Computed values

r²SCAN+rVV10 run on Cs2Ag3Te2F (C2/m) finished: volume per atom = 29.5 Å^3/atom
r²SCAN+rVV10 run on Ba3NPo (Pm-3m) finished: calculated bandgap = 0.00 eV
r²SCAN+rVV10 run on Ra3SbN (Pm-3m), (2 1 1)-oriented surface finished: surface energy γ = 0.54 J/m²
r2SCAN meta-GGA run on K3CaH5 (P4/mbm) finished: formation energy from the elements = -0.39 eV/atom
VASP (tuned hybrid, single points) run on hole in rutile SnO2 under strains of +1% and −1% finished: polaron stabilisation energy = 0.272 eV, hopping barrier = 0.362 eV, optical trap depth E_opt = 1.79 eV
learned potential, on a structure that it relaxed and DFT didn't run on Ni2TiAl (Fm-3m), (1 1 0)-oriented surface finished: ΔE_ads of Cl* (MLFF energy, MLFF-optimised geometry) = -2.30 eV, energy of adsorption of OH from a machine-learning force field (MLFF) at the MLFF-relaxed geometry = -1.46 eV, ΔE_Cl* − ΔE_OH* (ML potential, structure optimized with the same potential) = -0.84 eV
VASP (PBEsol with hybrid band edges) run on GaP, doped with 10^17.7 cm⁻³ Be, grown at 850 °C with anion share 0.25 and 10^−1 bar of hydrogen, annealed at 550 °C finished: log10 p (cm^-3) = 17.64, EA − EV = 0.0392 eV, log₁₀(compensating charge density/cm⁻³) = 13.37, thermodynamic supersaturation = -0.683 eV
Our DFT code (r²SCAN) run on BP doped to 10^18.78 cm⁻³ with beryllium, grown at 900 °C in 10^−1 bar of hydrogen with the anion chemical potential a fraction 0.5 of the way from the anion-poor to the anion-rich limit, and subsequently annealed at 700 °C finished: log10 p (cm^-3) = 18.56, log10 dopant solubility [cm^-3] = 18.62, thermodynamic supersaturation = 0.0714 eV
GGA-PBE run on LiPt3 (Pm-3m), (111) surface finished: surface energy γ = 1.40 J/m²
r2SCAN meta-GGA run on TmRuSi (P4/nmm) finished: formation energy from the elements = -0.90 eV/atom
GGA-PBE run on BaAu2 (P6/mmm) finished: volume per atom = 29.1 Å^3/atom; vs observed: volume 27.44 Å³/atom (diffraction)
r2SCAN meta-GGA run on zircon-type lutetium(III) phosphate (I4_1/amd) finished: density = 6.52 g cm⁻³, decomposition energy ΔEd (compound minus competing phases) = -177 meV atom⁻¹, cohesive energy = 6.44 eV/atom; vs observed: density 6.53 g/cm³